{"formula": "B2NP", "sg": "P-6m2, No. 187", "case": "at 1.5 GPa", "xc": "GFN1-xTB (tight binding)", "remark": "doubtful: it relaxed to a cell whose proportions differ from the given one's by over 8%", "theoretical smallest direct gap [eV]": 0.664}
{"formula": "K2PbO3 (potassium plumbate)", "sg": "Cmcm, No. 63", "xc": "r²SCAN", "theoretical smallest direct gap [eV]": 1.658}
{"formula": "lanthanum tin niobium oxide LaSn2NbO6", "sg": "P4/mmm, No. 123", "case": "on the lattice of LaPb2NbO6", "xc": "LAK", "theoretical smallest direct gap [eV]": 0.198}
{"formula": "gamma-copper iodide", "sg": "F-43m, No. 216", "xc": "HSE", "theoretical smallest direct gap [eV]": 2.688, "observed": "band gap = 3.12 eV (γ, zincblende, 0 K, direct)"}
{"formula": "NaGaSSe", "sg": "R3m", "xc": "DFT-LDA", "theoretical smallest direct gap [eV]": 0.832}
{"formula": "gallium aluminum oxide GaAl3O6", "sg": "R-3, No. 148", "case": "+2% uniaxial strain along [11-20]", "xc": "PBE0@PBE", "theoretical smallest direct gap [eV]": 6.942, "observed": "GaAl3O6 (alloy, R-3c): band gap = 7.88 eV (film, XPS energy-loss onset)"}
{"formula": "3C-silicon carbide", "sg": "F-43m, No. 216", "case": "+3% biaxial strain in the (110) plane", "xc": "GW (G0W0 from PBE)", "theoretical smallest direct gap [eV]": 5.077, "observed": "unstrained SiC (3C, F-43m): smallest direct gap = 6.0 eV (298 K)"}
{"formula": "Ga2Al6P7N", "sg": "Cm, No. 8", "case": "+3% shear strain between [001] and [010]", "xc": "HSE06@PBE", "theoretical smallest direct gap [eV]": 1.321}
{"formula": "Ga2In2SSe3", "case": "nanosheet, +4.8% biaxial strain in its plane", "xc": "GLLB-SC", "theoretical smallest direct gap [eV]": 1.790}
{"formula": "Se5S", "sg": "P1, No. 1", "case": "+2% uniaxial strain along [001]", "xc": "GW (G0W0 from PBE)", "theoretical smallest direct gap [eV]": 1.992}
{"formula": "bromargyrite (silver(I) bromide)", "case": "at 2 GPa", "xc": "PBEsol+D3", "theoretical smallest direct gap [eV]": 3.092, "observed": "AgBr (phase not stated) at ambient pressure: smallest direct gap = 4.44 eV (4.2 K, exciton peak plus binding energy, optical absorption)"}
{"formula": "WSe3 (tungsten triselenide)", "sg": "P4/ncc, No. 130", "xc": "PBE0", "theoretical smallest direct gap [eV]": 1.444}
{"formula": "CdPbSSe", "sg": "R3m, No. 160", "case": "-1.5% biaxial strain in the (0001) plane", "xc": "PBE0", "theoretical smallest direct gap [eV]": 2.558}
{"formula": "CuGaW2O8", "sg": "C2/c", "xc": "r²SCAN", "theoretical smallest direct gap [eV]": 1.000}
{"formula": "magnesium zinc oxide MgZnO2", "sg": "P3m1, No. 156", "case": "+3% biaxial strain in the (0001) plane, other dimensions held", "xc": "HSE06@PBE", "theoretical smallest direct gap [eV]": 2.936, "observed": "MgZnO2 (alloy, P63mc): band gap = 4.5 eV (film)"}
{"formula": "LiLaV2O7", "sg": "I-4m2", "xc": "r²SCAN", "theoretical smallest direct gap [eV]": 0.836}
{"formula": "Ge2Si3", "sg": "C2/m", "case": "+2% biaxial strain in the (001) plane, other dimensions held", "xc": "DFT-LDA", "theoretical smallest direct gap [eV]": 0.768}
{"formula": "TiSiC2", "sg": "P6_3mc, No. 186", "case": "+2% biaxial strain in the (0001) plane, other dimensions held", "xc": "WC", "theoretical smallest direct gap [eV]": 1.069}
{"formula": "CdZn2O3", "sg": "R3", "case": "at 5 GPa", "xc": "HSE06@PBE", "theoretical smallest direct gap [eV]": 1.816}
{"formula": "gallium aluminum nitride GaAlN2", "sg": "P3m1, No. 156", "case": "on the lattice of InAlN2", "xc": "SCAN", "theoretical smallest direct gap [eV]": 2.115}
{"formula": "LiHS (lithium hydrogen sulfide)", "sg": "Pmc2_1, No. 26", "xc": "GGA-PBE", "theoretical smallest direct gap [eV]": 3.524}
{"formula": "indium gallium nitride InGaN2", "sg": "R3m, No. 160", "xc": "GGA-PBE", "remark": "doubtful: the gap is so narrow that the bands may be crossed or inverted", "theoretical smallest direct gap [eV]": 0.132, "observed": "In0.5Ga0.5N (alloy, wurtzite, P63mc): band gap = 1.75 eV (film, 295 K, optical absorption)"}
{"formula": "InBGaAl2N5", "sg": "R3m", "xc": "HSEsol", "theoretical smallest direct gap [eV]": 2.212}
{"formula": "SbAsN2", "case": "sheet, +1.5% biaxial strain in its plane", "xc": "HSE06@PBE", "theoretical smallest direct gap [eV]": 2.654}